DFT (r2SCAN) run on SrMg2N2 (P-3m1) finished: volume = 14.3 Å³ per atom
r2SCAN+rVV10 run on Ba2Hg (I4/mmm) finished: volume = 44.2 Å³ per atom [expt.: volume 44.66 Å³/atom (diffraction)]